First-principles data

CdZn2SeTe2 (space group P2), +2.4% uniaxial strain along [010], other dimensions held; r2SCAN; minimum optical phonon frequency ω_min at the Γ point (imaginary modes negative) 29.38 1/cm
RbLi2P (space group R-3m); PET-MAD-S 1.6 (machine-learned potential); minimum optical phonon frequency ω_min at the Γ point (imaginary modes negative) 56.22 1/cm; average κL at 300 K 2.643 W/mK; κ_lat ⊥ c at 300 K 3.579 W/mK; κL along the c axis at 300 K 0.771 W/mK; average κL at 300 K (isotopically pure) 2.735 W/mK
Nb6C2ON3 (space group Cm); PBEsol; isotropic aggregate VP 8.116 km/s; polycrystalline shear wave velocity 4.633 km/s; Debye characteristic temperature from elastic data 679.6 K
SrPb3O4 (space group I4mm); r2SCAN+rVV10; calculated band gap Eg 2.2 eV
PtAu5 (space group C2/m), at 12 GPa; PET-MAD-S 1.6 (machine-learned potential); minimum optical phonon frequency ω_min at the Γ point (imaginary modes negative) 69.29 1/cm
Mo2RuAl3 (space group P6_3/mmc), on the lattice of Nb2RuAl3; r2SCAN; calculated band gap Eg 0.0 eV
CSi5 (space group Imm2); PBEsol; ΔEf 0.1 eV per atom
MgSiO3 (space group P2_1/m); HSE06+D3; cell volume per atom 11 Å³/atom; vs measured: MgSiO3 (Pbca): volume 10.39 Å³/atom (diffraction)
LaRu2P2 (space group I4/mmm); LDA; D(E) averaged from about 0.2 eV below to about 0.2 eV above EF 0.562 states/eV per atom
K4H3F (space group I4/mmm); HSE06; calculated Eg^dir 4.783 eV
CoS (space group P4/nmm); HISS; magnetization M 0.3 μB per atom
AlRhF6 (space group R-3), +3% uniaxial strain along [1-100]; MACE-MPA-0+D3(BJ) (machine-learned potential); strain energy Es 1.675 meV atom⁻¹; uniaxial stress (tension positive) 1.538 GPa